Calculated properties

We ran r2SCAN on Pd5PbAs in P4/mmm (-0.8% biaxial strain in the (001) plane) and found that its cell parameter a is 4.010 Å, its c is 7.279 Å, its crystallographic density D_x is 11.55 g/cm³, its mean nearest-neighbour distance is 2.595 Å, its distance from arsenic to the closest atom in its first coordination shell is 2.499 Å and its maximum distance from As to its first-shell neighbors is 2.499 Å.

When Mn3FePdNi3 in P4mm is calculated with PBEsol, the cell parameter a is 2.741 Å, the c is 12.99 Å, the crystallographic density D_x is 8.566 g/cm³ and the mean nearest-neighbour distance is 2.504 Å.

When Ga₂PdF₈ in #12 (pressurized to 2 GPa) is calculated with r²SCAN+rVV10, the cell parameter a is 11.11 Å, the b-axis length is 5.115 Å, the c is 4.671 Å, the crystallographic density D_x is 5.407 g/cm³, the mean nearest-neighbour distance is 1.871 Å and the distance from gallium to the closest atom in its first coordination shell is 1.773 Å.

When C10H7Sb3 in P-1 (at 3 GPa) is calculated with rVV10, the cell parameter a is 7.251 Å, the b-axis length is 7.188 Å, the c is 10.47 Å, the crystallographic density D_x is 3.248 g/cm³, the mean nearest-neighbour distance is 1.355 Å and the distance from carbon to the closest atom in its first coordination shell is 1.086 Å.

When K₂SiAsP in #46 ([001] axis strained uniaxially by -1.6%) is calculated with HSE06, the cell parameter a is 6.242 Å, the b-axis length is 13.23 Å, the c is 6.867 Å, the crystallographic density D_x is 2.486 g/cm³, the mean nearest-neighbour distance is 2.727 Å and the distance from arsenic to the closest atom in its first coordination shell is 2.371 Å.

We ran r2SCAN on Cu₈AuPd₅ in #38 (pressurized to 2.5 GPa) and found that its cell parameter a is 4.019 Å, its b-axis length is 4.023 Å, its c is 22.50 Å, its crystallographic density D_x is 11.30 g/cm³, its mean nearest-neighbour distance is 2.503 Å and its distance from copper to the closest atom in its first coordination shell is 2.435 Å.

When Zn₂CdMgS₄ in #160 ((0001) plane strained biaxially by -0.75%) is calculated with r2SCAN, the cell parameter a is 3.908 Å, the c is 39.07 Å, the crystallographic density D_x is 3.816 g/cm³, the mean nearest-neighbour distance is 2.369 Å, the distance from zinc to the closest atom in its first coordination shell is 2.322 Å and the maximum distance from Zn to its first-shell neighbors is 2.375 Å.

We ran r2SCAN on In₂AgAuNi in #156 and found that its cell parameter a is 4.461 Å, its c is 5.523 Å, its crystallographic density D_x is 10.35 g/cm³, its mean nearest-neighbour distance is 2.684 Å, its distance from nickel to the closest atom in its first coordination shell is 2.616 Å and its maximum distance from Ni to its first-shell neighbors is 3.093 Å.

We ran PBEsol on Al₅Co₆Nb in #65 and found that its cell parameter a is 4.069 Å, its b-axis length is 12.19 Å, its c is 5.714 Å, its crystallographic density D_x is 6.816 g/cm³ and its mean nearest-neighbour distance is 2.468 Å.

We ran r2SCAN on In5P2AsSb2 in I-4m2 and found that its cell parameter a is 4.394 Å, its c is 30.94 Å, its crystallographic density D_x is 5.307 g/cm³ and its mean nearest-neighbour distance is 2.666 Å.

When C₉H₉ClO₃ in #4 (pressurized to 0.5 GPa) is calculated with r²SCAN+D3(BJ), the cell parameter a is 6.094 Å, the b-axis length is 6.809 Å, the crystallographic density D_x is 1.588 g/cm³, the mean nearest-neighbour distance is 1.160 Å, the distance from hydrogen to the closest atom in its first coordination shell is 1.011 Å and the maximum distance from H to its first-shell neighbors is 1.091 Å. Experiment gives C9H9ClO3 (P21) a = 6.377, b = 6.972, c = 10.514 Å (122 K, on the paper's own axes).

We ran r2SCAN on Ga₄SbAs₃ in #8 ([001] axis strained uniaxially by +1.5%) and found that its cell parameter a is 15.22 Å, its b-axis length is 4.065 Å, its c is 7.165 Å, its crystallographic density D_x is 5.311 g/cm³, its mean nearest-neighbour distance is 2.486 Å and its distance from gallium to the closest atom in its first coordination shell is 2.458 Å.